DFT (PBEsol) gives the (001) facet of tetragonal N5Sc4Y [I4/m] (4.6 Å film) a calculated smallest direct gap of 0.472 eV. DFT (PBEsol) gives TiSiO4 [P2/c] a shear modulus (Hill average) of 96.62 GPa, a Young's modulus (Hill average) of 250.6 GPa and a Poisson's ratio (Hill average) of 0.297. DFT (PBEsol) gives a slab model of the (110) surface of tantalum metal (Ta) (about 14 Å thick, with Fe for the outermost Ta) a net moment of 0.7 μB per atom. DFT (PBEsol) gives LiH2OBr [Cmcm] an energy of formation of -1.4 eV per atom. When it is measured, the formation enthalpy is -662.4 kJ/mol, or -1.373 eV/atom (powder, 298.15 K, National Bureau of Standards evaluation of thermochemical measurements). r2SCAN+D3(BJ) gives a neutral vacancy on the selenium sublattice (V(Se)) (next to 3 Nb) in hexagonal NbSe4W [P-6m2] (24-atom cell) a density of states within about 0.4 eV of the Fermi level of 0.221 states/eV per atom. PBE+D3(BJ)-ATM predicts that orthorhombic ordered In0.5Ga0.5P0.75As0.25 [Cmm2] has an elastic Debye temperature of 326.0 K. DFT (PBE) predicts that rhombohedral ordered Na0.5Li0.5TaO3 [R3] has a density of 6.931 g/cm³, a mean distance to the nearest neighbour of 2.001 Å, a lattice constant a of 5.398 Å, a lattice constant c of 13.89 Å and a mean distance from Ta to its 3 nearest neighbours of 1.932 Å. PET-OMAD-S (machine-learned potential) gives monoclinic AgAuMg5Zn5 [Pm] a shear modulus (Hill average) of 23.39 GPa, a Young's modulus (Hill average) of 61.57 GPa, a highest zone-centre vibration of the computed cell of 314.8 cm⁻¹ and an energy of mixing from Mg5Ag2Zn5 and Mg5Au2Zn5 in the Pm structure of -4.086 meV/atom. DFT (PBEsol) predicts that rhombohedral CGe2Si5 [R3m] has a density of states within about 0.4 eV of the Fermi level of 0.105 states/eV per atom. r2SCAN meta-GGA gives monoclinic ordered Ga0.5Al0.5P [Cm] a lattice constant a of 14.33 Å, a lattice constant b of 3.852 Å and a lattice constant c of 9.204 Å. DFT-LDA predicts that a two-dimensional structure of Sb2SeTe2 (remark: doubtful) has an ionization potential of 5.3 eV. vdW-DF-cx gives neutral tellurium on the tungsten site (Te(W)) (site 2 of 4) in monoclinic ordered WSe0.25Te1.75 [Pm] (24-atom cell, from the pure elements) (remark: doubtful: it includes the strain energy of another functional's geometry) a defect formation energy of 2.3 eV.